brookite (titanium dioxide) (uniaxially strained by -1.6% along [001]) was studied in r2SCAN, where its wavenumber of the lowest-lying optical phonon at the Brillouin zone centre (negative if imaginary) equals 122.8 cm-1, its average electronic part of the relative permittivity equals 6.399 and its long-wavelength index of refraction (isotropic average) equals 2.530. When unstrained TiO2 (P42/mnm) is measured, the electronic permittivity is 6.34 (average over crystal directions). When unstrained TiO2 (brookite, Pbca) is measured, the refractive index is 2.7.
Within r2SCAN, Si (Ia-3) is found to have a wavenumber of the lowest-lying optical phonon at the Brillouin zone centre (negative if imaginary) of 175.0 cm-1.
Within PBEsol, SrLaIr intermetallic (P3m1, #156) is found to have a wavenumber of the lowest-lying optical phonon at the Brillouin zone centre (negative if imaginary) of 85.06 cm-1, a phonon contribution to the basal-plane electrical resistivity at 300 K of 44.04 micro-ohm cm, a c-axis resistivity due to electron-phonon scattering at 300 K of 42.73 micro-ohm cm, an electron-phonon coupling strength λ of 0.196 and an electron mean free path at 300 K of 9.804 nm.
Within r2SCAN, In6P3As2Sb (Pmm2, #25) is found to have a wavenumber of the lowest-lying optical phonon at the Brillouin zone centre (negative if imaginary) of 35.96 cm-1, a κl,avg (300 K) of 15.20 W/mK and an isotopically pure lattice thermal conductivity κ_pure at 300 K, averaged over x, y and z of 15.25 W/mK.